First-principles data

Within PET-OMAD-S (machine-learned potential), GaIn2N4Sc [Cm] (under an applied pressure of 2.5 GPa) is found to have a volume of 13.9 Å³ per atom.

In the lab, Pt3Zn (Pm-3m) shows a volume of 14.75 Å³/atom (diffraction). Within DFT (PBEsol), L12 Pt3Zn [Pm-3m] is found to have a volume of 14.6 Å³ per atom.

Cd3Pd [Pm-3m] (uniaxial [001] strain of +1.5%) was studied in PET-OMAD-S (machine-learned potential), where its volume equals 18.1 Å³ per atom.

Li8O6Pt [R-3] (under an applied pressure of 10 GPa) was studied in PET-OMat-S (machine-learned potential), where its volume equals 7.9 Å³ per atom.

CuMnSb [I-4m2] was studied in DFT (PBEsol), where its volume equals 17.8 Å³ per atom.

Within DFT (PBE), Sc2In3GaN6 [P4mm] (-2.4% uniaxial strain along [001]) is found to have a volume of 12.0 Å³ per atom.

In the lab, Pt (Fm-3m) shows a volume of 15.09 Å³/atom (diffraction). Pt [Fm-3m] was studied in rSCAN, where its volume equals 15.3 Å³ per atom.

K2NiF4-type MoO4Sr2 (under an applied pressure of 2 GPa) was studied in LAK, where its volume equals 14.3 Å³ per atom.

Fe3CoPtNi [P3m1] was studied in MACE-MPA-0 (machine-learned potential), where its volume equals 12.5 Å³ per atom.

BrI3Sr2 [P3m1] was studied in SevenNet-l3i5+D3(BJ) (machine-learned potential), where its volume equals 42.0 Å³ per atom.

As measured, unstrained Al (Fm-3m) has a volume of 16.41 Å³/atom (diffraction). Within DFT (PBEsol), hcp aluminum (-0.5% (0001) biaxial strain) is found to have a volume of 16.3 Å³ per atom.

CsScMo2O8 [P-3m1] (-0.5% uniaxial strain along [1-100]) was studied in DFT (PBE), where its volume equals 20.9 Å³ per atom.

Within DFT (PBE), Bi5K5NiRb [Pmmn] is found to have a volume of 42.1 Å³ per atom.

Ta3NbC4 [Cmmm] (-1% uniaxial strain along [010]) was studied in DFT (PBE), where its volume equals 11.2 Å³ per atom.

CGeSi2 [Pm] was studied in PW91, where its volume equals 16.0 Å³ per atom.

Within PBEsol+D4, As3Ga2In [P3m1] (+0.8% (10-10) biaxial strain) is found to have a volume of 24.2 Å³ per atom.

In the lab, InBO3 (R-3c) shows a volume of 10.36 Å³/atom (296 K, diffraction). Within PET-OMat-S (machine-learned potential), calcite-type indium borate [R-3c] is found to have a volume of 10.9 Å³ per atom.

Within DFT-LDA, GeO4Si [Cmmm] is found to have a volume of 8.5 Å³ per atom.

Li2MgMn3O8 [R-3m] (uniaxial [0001] strain of +2.4%) was studied in PET-OMat-S (machine-learned potential), where its volume equals 10.5 Å³ per atom.

N8Nb4Ta3Zr [P3m1] (-1% (0001) biaxial strain) was studied in DFT (r2SCAN), where its volume equals 10.6 Å³ per atom.

LaTe6Y [Amm2] (+1% (001) biaxial strain) was studied in PBE+D3(BJ), where its volume equals 30.5 Å³ per atom.

TaNbP2 [Imm2] (+1% biaxial strain in the (001) plane) was studied in PET-MAD-S 1.6 (machine-learned potential), where its volume equals 16.0 Å³ per atom.

Within CHGNet 0.3.0 (machine-learned potential), AlInP2 [P3m1] is found to have a volume of 23.1 Å³ per atom.

In experiments on ZrO2 (P42/nmc) at ambient pressure, the volume is 11.16 Å³/atom (diffraction). ZrO2 [P42/nmc] (at 8 GPa) was studied in BLYP, where its volume equals 11.5 Å³ per atom.

Within DFT (PBE), HfN3TiZr [P3m1] (-0.75% (0001) biaxial strain) is found to have a volume of 11.1 Å³ per atom.

In3Ga2As5 [R3m] (-0.8% biaxial strain in the (11-20) plane) was studied in PET-OMat-S (machine-learned potential), where its volume equals 27.1 Å³ per atom.

As measured, Al2CaSi2 (P-3m1) has a volume of 21.11 Å³/atom (diffraction). Al2CaSi2 [P-3m1] was studied in DFT (r2SCAN), where its volume equals 21.1 Å³ per atom.

Within DFT (PBEsol), PbNi2O3 [Cmmm] (remark: doubtful) is found to have a volume of 13.3 Å³ per atom.

S2Se3Sn6Te [Cm] was studied in PET-OMAD-S (machine-learned potential), where its volume equals 27.0 Å³ per atom.

PbSnH8 [Amm2] was studied in rev-vdW-DF2, where its volume equals 12.0 Å³ per atom.

Within SevenNet-l3i5 (machine-learned potential), AlNbO6Pb2 [Pmm2] is found to have a volume of 12.8 Å³ per atom.

BiGeSb3SnTe8 [Pm] was studied in DFT (r2SCAN), where its volume equals 32.4 Å³ per atom.